* mercury zinc sulfide (Hg$_{5}$Zn$_{2}$S$_{7}$) in I$\bar{4}$m2: GGA-PBEsol formation enthalpy -0.36 eV/atom
* barium carbide (Ba$_{2}$C$_{3}$) in Pnnm: GGA-PBEsol electron effective mass 0.91 m₀
* CdPb$_{4}$S$_{3}$Se$_{2}$ in I4mm: MS0 formation enthalpy -0.48 eV/atom
* Ti3Se in R-3c: MACE-MPA-0 (machine-learned potential) C$_{11}$ 139.2 GPa, C$_{12}$ 101.1 GPa, C$_{13}$ 71.58 GPa, C$_{33}$ 107.2 GPa, C$_{44}$ 3.57 GPa
* Fe-Ir-Mg compound FeIr$_{2}$Mg$_{3}$ in P4/mmm: PBEsol+DMFT (remark: not the ground state) largest local d moment surviving at long times in the paramagnet 2.597 μ_B, largest unscreened (instantaneous) d-shell local moment 2.714 μ_B
* BCNa in P6$_{3}$/mmc, -1.5% equibiaxial strain in (0001): TM mean atomic volume 9.1 Å3/atom
* PbSiGe2 in C2/m, +1% uniaxial strain along [010]: HSE mean atomic volume 26.1 Å3/atom
* Ta-Cr compound Ta$_{4}$Cr in I4/m: GGA-PBEsol unit-cell parameter a 7.214 Å, unit cell dimension c 3.156 Å, density ρ 15.69 g/cm^3, average nearest-neighbor distance 2.682 Å
* lead cadmium tin sulfide (Pb$_{3}$CdSnS$_{5}$) in R3m: GGA-PBEsol minimum optical phonon frequency ω$_{min}$ at the Γ point (imaginary modes negative) 35.91 1/cm
* NiAs-type ScTe in P6$_{3}$/mmc: r²SCAN C$_{13}$ 62.02 GPa, C$_{33}$ 108.9 GPa, C$_{44}$ 62.09 GPa, Poisson's ratio ν$_{H}$ in the Hill approximation 0.274, longitudinal sound velocity v$_{l}$ (polycrystalline) 4.505 km/s, polycrystalline transverse sound velocity 2.514 km/s
* yttrium selenide (YSe$_{2}$) in P4/nmm: PET-MAD-S 1.6 (machine-learned potential) largest normal-mode wavenumber at the simulation cell's Brillouin-zone center 216.3 1/cm
* TiAuAl in I4mm: PET-OMAD-S (machine-learned potential) polycrystalline shear modulus in the Voigt-Reuss-Hill approximation 51.27 GPa, aggregate Young's modulus Y (VRH) 135.9 GPa, C$_{11}$ 175.0 GPa, C$_{12}$ 87.60 GPa, C$_{13}$ 118.1 GPa, C$_{33}$ 171.4 GPa
* wurtzite SZn: WC mean atomic volume 19.6 Å3/atom [experiment: volume 19.81 Å³/atom (diffraction)]
* sodium lithium indium oxide (Na$_{3}$Li$_{2}$InO$_{4}$) in C2: WC hole effective mass (harmonic mean over directions) 1.673 m₀
* HgAlSF in P3m1: vdW-DF3-opt2 mean atomic volume 23.5 Å3/atom
* Fr2Na2TeSe in Imma: r²SCAN hole effective mass (harmonic mean over directions) 1.008 m₀, largest normal-mode wavenumber at the simulation cell's Brillouin-zone center 187.9 1/cm, alloy formation enthalpy from the P4/nmm parent compounds FrNaTe and FrNaSe 10.67 meV per atom
* IrNiCu in I4mm, at 7.5 GPa: PBEsol+DMFT theoretical bandgap energy 0.00 eV
* Ti2Ag in I4/mmm, -1.5% uniaxial strain along [001]: WC minimum optical phonon frequency ω$_{min}$ at the Γ point (imaginary modes negative) 140.8 1/cm
* ordered K$_{0.5}$Li$_{0.5}$CuBr$_{2}$ in I222, +0.5% uniaxial deformation along [010]: HISS theoretical smallest direct gap 5.079 eV
* Hf-W-Ga compound HfWGa in Imma: DFT-LDA electronic density of states near the Fermi level (within about 0.2 eV) 0.660 states/eV per atom
* La-Ga compound LaGa$_{2}$ in Fd$\bar{3}$m: GGA-PBEsol ρ(300 K) 66.1 μΩ·cm
* Nb-Pd compound Nb$_{2}$Pd$_{3}$ in Immm: MACE-MPA-0 (machine-learned potential) polycrystalline shear modulus in the Voigt-Reuss-Hill approximation 71.97 GPa, aggregate Young's modulus Y (VRH) 190.3 GPa, Poisson's ratio ν$_{H}$ in the Hill approximation 0.322, longitudinal sound velocity v$_{l}$ (polycrystalline) 5.135 km/s, polycrystalline transverse sound velocity 2.629 km/s, Debye temperature Θ$_{D}$ from the average sound velocity 347.2 K
* HgZn2S2Te in P3m1: GGA-PBEsol formation enthalpy -0.44 eV/atom
* scandium zirconium niobium germanide (Sc$_{2}$ZrNbGe$_{2}$) in P$\bar{4}$m2: r²SCAN density ρ 5.820 g/cm^3, average nearest-neighbor distance 2.830 Å, unit-cell parameter a 4.002 Å, unit cell dimension c 7.468 Å, mean bond length between the Zr site and its 8 nearest neighbours 2.842 Å
* K2PtSe2 in Immm: r2SCAN+SOC mean atomic volume 27.1 Å3/atom
* ilmenite-type MnO$_{3}$Zn: GGA-PBEsol mean atomic volume 9.6 Å3/atom
* Pt-Sn compound Pt$_{8}$Sn in I4/mmm: HSE03 theoretical bandgap energy 0.00 eV
* Ti-V-Pd compound Ti$_{2}$V$_{3}$Pd in R$\bar{3}$m: GGA-PBEsol (remark: without LO-TO splitting) highest-frequency Γ mode without LO–TO splitting 377 1/cm
* Co-Cu-Al compound Co$_{3}$CuAl$_{2}$ in P4mm, +3% equibiaxial strain in (001): HSE magnetic moment per atom 0.86 μB/atom
* W-Ru-Cu compound WRuCu$_{2}$ in Amm2: GGA-PBEsol mean atomic volume 13.0 Å3/atom
* Ag4Cu in I4/mmm: HSE12 theoretical bandgap energy 0.00 eV
* strontium tin selenide (SrSn$_{4}$Se$_{5}$) in Immm, -1% uniaxial deformation along [010]: LAK theoretical bandgap energy 0.51 eV